First-principles data

At the WC level, the tungsten silicide WSi (space group P4/nmm, tetragonal) shows an average DOS within approximately ±0.2 eV of the Fermi level of 0.240 states/eV per atom and a ⟨v_F⟩ of 4.791 10⁵ m/s.

At the DFT-HSE06 level, the yttrium indium gallium nitride Y2In2GaN5 (space group R-3m, rhombohedral) shows a theoretical electronic band gap of 2.33 eV.

According to evGW@r2SCAN, the scandium sodium telluride ScNaTe2 (space group P-42_1m, tetragonal) (on the lattice of ScAgTe2) has a theoretical electronic band gap of 2.01 eV. In experiments on unstrained ScNaTe2 (R-3m), the band gap is 1.2 eV (powder, optical absorption).

According to DFT (LDA), O2 P2 Se1 (space group I4/mmm, tetragonal) has a theoretical electronic band gap of 0.00 eV.

At the r2SCAN+D3(BJ) level, CsKAuBi (space group Ama2) shows an average electronic part of the relative permittivity of 7.548 and an orientationally averaged refractive index in the long-wavelength limit of 2.747.

At the DFT-HSE06 level, Ba2SnO4 (space group P21/m) shows a V/N of 20.5 Å^3/atom. When Ba2SnO4 (I4/mmm) is measured, the volume is 16.17 Å³/atom (diffraction).

According to DFT-PBEsol, Mo2RhCu intermetallic (space group Pmmm, orthorhombic) (remark: without LO-TO splitting) has an ω_max(Γ) of 240 cm-1.

According to DFT-PBEsol, Cr2 Ge1 Si1 Y1 (space group I4mm, tetragonal) (remark: not the ground state) has a magnetization M of 0.22 Bohr magnetons per atom.

At the DFT-r2SCAN level, the lanthanum copper sulfide LaCuS2 (space group P3m1, trigonal) (at 1 GPa) shows a theoretical electronic band gap of 1.79 eV.

At the DFT-PBEsol level, antifluorite Na2Se (space group Fm-3m) shows an a-axis lattice constant of 6.767 Å, a mass per unit volume of 2.678 g/cc, a ⟨d_NN⟩ of 2.930 Å and an average bond length from Na to its 4 closest atoms of 2.930 Å. Measurements on it find a = 6.823 Å (antifluorite) and a density of 2.625 g/cm³ (C1).

At the DFT-PBEsol level, the manganese niobium vanadium oxide MnNbVO6 (space group P1, triclinic) (on the lattice of CuNbVO6) shows a maximum local spin moment of 3.721 μ_B.

According to revPBE0, scandium sesquisulfide (Sc2S3) (space group Immm, orthorhombic) (on the lattice of Sc2Se3) has a theoretical electronic band gap of 3.17 eV. In experiments on unstrained Sc2S3 (Fddd), the band gap is 2.8 eV.

At the B3PW91 level, Au2 Hg1 S3 Si1 Te1 (space group Cm, monoclinic) (+2.25% biaxial strain in the (001) plane) shows a V/N of 27.8 Å^3/atom.

At the DFT-HSE06 level, the strontium magnesium oxide SrMgO2 (space group P4/nmm, tetragonal) (on the lattice of BaMgO2) shows a theoretical E_g^dir of 4.346 eV.

At the DFT-r2SCAN level, the hafnium zirconium lead oxide HfZr2PbO8 (space group I-42m, tetragonal) shows an average electronic part of the relative permittivity of 5.408, an orientationally averaged refractive index in the long-wavelength limit of 2.325 and an extraordinary minus ordinary refractive index of -0.153.

At the GW (G0W0 from r2SCAN) level, BaTiF6 (space group R-3m) (+1.2% uniaxial strain along [11-20]) shows a theoretical E_g^dir of 8.674 eV.